Task: estimate the r2SCAN+rVV10 result for the (110) surface of zircon-type LuVO4 (I41/amd) (10.0 Å film).
Answer: EA 4.88 eV

Q: What does LDA give for a sheet of BSb (Fmm2) (3 layers) (remark: doubtful: the cells may differ in a second way, such as a distortion that only some of them made, so their differences needn't come from the stated change)?
A: The EA is 4.90 eV.

Q: What does PBEsol give for In₂Cu₃ScO₆ (010) (C2/m, monoclinic) (4.9 Å thick)?
A: The EA is 3.90 eV.

Task: estimate the PBEsol result for ordered GaAs₀.₈Sb₀.₂ (010) (Cm, monoclinic) (8.1 Å thick).
Answer: EA 4.03 eV

Task: estimate the PBE result for the (100) surface of In2GaP3 (Imm2) (6.1 Å film).
Answer: EA 4.73 eV

Task: estimate the PBEsol result for a nanosheet of Ga₈Te₃SeS₄ (remark: doubtful).
Answer: EA 3.96 eV

Task: estimate the PBE+D3(BJ) result for SnCs₂F₆ (112̄0) (P3̄m1, trigonal) (9.4 Å thick).
Answer: EA 2.60 eV

Q: What does PBEsol give for a nanosheet of Sn₂HfSe₆ (C2/m, monoclinic) (2-layer stack)?
A: The EA is 5.69 eV.

Q: What does PBE give for the (100) surface of Al5P4As (I-4) (4.4 Å film)?
A: The EA is 4.64 eV.

Task: estimate the HSE06 result for zinc-blende ZnSe (110) (F4̄3m, cubic) (11.8 Å thick).
Answer: EA 3.23 eV
As measured, it has an electron affinity of 4.12 eV ((110) face, photoemission ionisation energy minus band gap).

Q: What does PBE give for Al₃N₂P (100) (Imm2, orthorhombic) (6.7 Å thick)?
A: The EA is 3.38 eV.

Task: estimate the rev-vdW-DF2 result for ordered Sn₀.₅Ge₀.₅Te (010) (Cm, monoclinic) (6.5 Å thick).
Answer: EA 4.23 eV